First-principles data

CaMg2Ag3 (P4/mmm) by HSE12 → V/N 20.9 A^3/atom
Ti6HfAl (P-6m2), biaxially strained by -0.5% in the (0001) plane by DFT-HSE06 → mean density of states in a window of roughly ±0.2 eV centred on EF 0.563 states/eV per atom, energy difference ΔE with respect to the unstrained lattice 0.702 meV atom⁻¹, average in-plane stress (σxx + σyy)/2 (tensile > 0) -1.310 GPa
WRh6Sn (P4/mmm) by DFT-PBEsol → mean density of states in a window of roughly ±0.2 eV centred on EF 0.605 states/eV per atom, Hill shear modulus 139.7 GPa, Young's modulus E in the Hill approximation 356.3 GPa, elastic tensor component C11 422.7 GPa, elastic tensor component C12 193.1 GPa, elastic tensor component C13 189.7 GPa
Mg3PBrI2 (Pm) by rMGGAC → calculated band gap 3.50 eV
KPbTlBr6 (P312) by DFT-r2SCAN (remark: doubtful) → hole effective mass (harmonic mean over directions) 3.625 m0
Y2PdNiAl4 (Amm2) by PET-OMat-S (machine-learned potential) → V/N 18.6 A^3/atom
Sr2N2F (C2/c) by DFT-r2SCAN → mean density of states in a window of roughly ±0.2 eV centred on EF 0.310 states/eV per atom
CuAu2AsSe4 (I-42m) by DFT-r2SCAN → mean density of states in a window of roughly ±0.2 eV centred on EF 0.451 states/eV per atom
TaAs (P-62m) by optB86b-vdW → V/N 20.0 A^3/atom
Sc2SbS (R-3m) by PET-OMat-S (machine-learned potential) → formation energy -1.36 eV per atom
hexagonal CsVCl3 (P63/mmc) by DFT-HSE06 (remark: not the ground state) → V/N 29.4 A^3/atom; vs lab value: volume 27.28 Å³/atom (diffraction)
PtF2Br2 (Cmmm) by HSE06+D3(BJ) → V/N 18.8 A^3/atom
AlNbO4 (Cmmm) by DFT-PBEsol → average electronic part of the relative permittivity 5.165, directionally averaged long-wavelength refractive index 2.273
Fr6Se2IBr (P-6m2), biaxially strained by +2% in the (0001) plane, cell otherwise fixed by DFT-PBEsol → lowest zone-center optical phonon frequency (negative if imaginary) -35.39 1/cm, average electronic part of the relative permittivity 3.515, directionally averaged long-wavelength refractive index 1.875
ordered Cs0.75Rb1.25Te (Pm) by r2SCAN+D3(BJ) → hole effective mass (harmonic mean over directions) 1.606 m0
MgGeBi2 (I-42d) by SG4 → formation energy 0.16 eV per atom